Compound & Space group & System & Theory & Remark & Result & lab value \\
\hline
CdZn4S3Se2 & R3m & - & MACE-MPA-0 (machine-learned potential) & - & formation energy -0.73 eV/atom & - \\
SnCd$_{3}$SeTe$_{3}$ & No. 160 & - & hybrid DFT (HSE06) & without LO-TO splitting & highest zone-center phonon 159 cm-1 & - \\
Ni$_{6}$Lu$_{2}$YCa$_{3}$ & No. 65 & - & r2SCAN+rVV10 & - & volume 18.7 Å³/atom & - \\
MgZr$_{2}$ScN & No. 123 & +0.8% biaxial strain in the (001) plane & DFT (PBEsol) & without LO-TO splitting & highest zone-center phonon 537 cm-1 & - \\
MgBaTe$_{2}$ & No. 166 & - & GLLB-SC & - & electron effective mass 0.40 m_e & - \\
Sn$_{2}$Cd$_{2}$MgTe$_{5}$ & No. 119 & - & AM05 & - & lowest optical phonon at the zone centre (negative if imaginary) -27.56 cm⁻¹ & - \\
SnMgLi$_{2}$Se$_{2}$Te$_{2}$ & No. 5 & - & PET-OMat-S (machine-learned potential) & - & bulk modulus 28 GPa & - \\
Al$_{2}$NiLa & No. 63 & - & PET-OMat-S (machine-learned potential) & - & bulk modulus 77 GPa & - \\
Pd$_{3}$Mo & No. 166 & - & DFT (LDA) & - & density of states within about 0.2 eV of the Fermi level 1.030 states/eV per atom; mean Fermi velocity 3.902 10⁵ m/s & - \\
InScAl3N5 & R3m & -2.4% uniaxial strain along [0001] & HSE12 & - & volume 11.9 Å³/atom & - \\
CdCsAs & No. 129 & - & PBEsol+D3(BJ) & - & volume 28.4 Å³/atom & - \\
ZrHfSb & No. 15 & - & DFT (r2SCAN) & - & volume 22.3 Å³/atom & - \\
Bi$_{2}$CsF$_{7}$ & No. 65 & +1.5% uniaxial strain along [001] & PET-MAD-S 1.6 (machine-learned potential) & without LO-TO splitting & highest zone-center phonon 451 cm-1 & - \\
Ga$_{5}$InAs$_{3}$Sb$_{3}$ & No. 156 & +0.8% biaxial strain in the (0001) plane & DFT (PBEsol) & - & volume 26.9 Å³/atom & - \\
BiFrF$_{6}$ & No. 148 & - & DFT (r2SCAN) & - & lattice constant c 8.347 Å; density 5.764 g/cm³; mean distance to the nearest neighbour 2.152 Å & - \\
SnPd & No. 194 & - & rSCAN & - & density of states within about 0.2 eV of the Fermi level 0.467 states/eV per atom; mean Fermi velocity 8.111 10⁵ m/s & - \\
WNi4 & R-3m & - & EAM (force field) & - & elastic constant C11 187.5 GPa; elastic constant C12 93.49 GPa; elastic constant C13 69.16 GPa; elastic constant C33 271.7 GPa; elastic constant C44 37.47 GPa & - \\
Mg4SiGeO8 & F-43m & - & MACE-MPA-0 (machine-learned potential) & - & longitudinal speed of sound in a polycrystal 8.761 km/s; transverse speed of sound in a polycrystal 5.148 km/s; elastic Debye temperature 784.8 K & - \\
BiSbSe2Te & P21/m & at 2 GPa & r2SCAN+D3(BJ) & - & calculated smallest direct gap 0.617 eV & BiSbSe2Te (tetradymite solid solution, R-3m) at ambient pressure: band gap 0.3 eV (77 K, scanning tunneling spectroscopy) \\
rock-salt titanium carbide & No. 225 & - & DFT (PBEsol) & - & density of states within about 0.2 eV of the Fermi level 0.149 states/eV per atom & - \\
WSi$_{2}$C$_{3}$ & No. 156 & - & DFT (LDA) & - & density of states within about 0.2 eV of the Fermi level 0.261 states/eV per atom & - \\
HgLiI$_{3}$ & No. 12 & - & HSE06+D3(BJ) & - & calculated smallest direct gap 2.604 eV & - \\
SnScSbTe$_{4}$ & No. 160 & - & r2SCAN+rVV10 & doubtful & hole mass (harmonic mean over directions) 0.470 m_e & - \\
SnCaLa$_{2}$O$_{6}$ & No. 148 & - & DFT (r2SCAN) & - & bulk modulus 112 GPa & - \\